Simulation summary

Compound	Symmetry	Case	Theory	Remark	Result	observed
Na8Ti3SnO12	C2, #5	at 2 GPa	HSE03	-	calculated smallest direct gap 4.487 eV	-
InGaPSb	P3m1, #156	-	PBEsol	-	lattice constant a 4.199 Å; lattice constant c 7.069 Å; density 5.189 g/cm³; mean distance to the nearest neighbour 2.551 Å	-
Ba2BiTaO6	Pmm2, #25	-	LDA	-	calculated smallest direct gap 2.227 eV	Ba2BiTaO6 (R-3): band gap = 3.2 eV (film, 40 nm, optical absorption)
CaI2	Pnnm	+1.6% uniaxial strain along [010]	PBEsol	-	volume 39.9 Å³/atom	-
Hf2Pb3C3Sn2	R3m, #160	-	PBEsol	doubtful: it includes the strain energy of another functional's geometry	formation energy 1.02 eV/atom	-
LaBi2FeO6	R3, #146	-	r2SCAN+rVV10	-	calculated band gap 1.89 eV	-
δ-WN	P-6m2	-	MACE-MPA-0 (machine-learned potential)	-	volume 9.8 Å³/atom	volume = 10.23 Å³/atom (diffraction)
Ta3SbO10	Pmm2, #25	-	PBEsol	-	longest distance from O to its first shell of neighbours 2.218 Å	-
h-boron nitride	-	-3% biaxial strain in the (0001) plane	r²SCAN	-	mean electron effective mass 0.55 m_e	-
Ga3PAs2	Cm, #8	+1% uniaxial strain along [010]	GFN1-xTB (tight binding)	without LO-TO splitting	highest zone-center phonon frequency 309 cm-1	-
Mg2CdAsP	Pmm2, #25	-3.6% uniaxial strain along [010]	PBE	-	calculated band gap 0.00 eV	-
zinc telluride	P63mc, #186	-2% biaxial strain in the (0001) plane	LDA	-	energy relative to the unstrained cell 7.315 meV/atom; mean in-plane stress, positive in tension -2.145 GPa	-
PtCoSi	P3m1, #156	-	MACE-MPA-0 (machine-learned potential)	-	shear modulus (Hill average) 57.82 GPa; Young's modulus (Hill average) 157.4 GPa; elastic constant C11 309.8 GPa; elastic constant C12 194.3 GPa; elastic constant C13 157.8 GPa; elastic constant C33 179.4 GPa	-
ScAlP2	P3m1, #156	-	PET-OMat-S (machine-learned potential)	-	elastic constant C44 8.84 GPa; Poisson's ratio (Hill average) 0.396; longitudinal speed of sound in a polycrystal 6.070 km/s; transverse speed of sound in a polycrystal 2.519 km/s; elastic Debye temperature 296.2 K	-
HfZrTi2W8	P3m1, #156	-2.4% biaxial strain in the (0001) plane	PBE	-	strain normal to the (0001) plane 2.279 %	-
LiF2H	R-3m, #166	-	PBE	-	volume 8.8 Å³/atom	-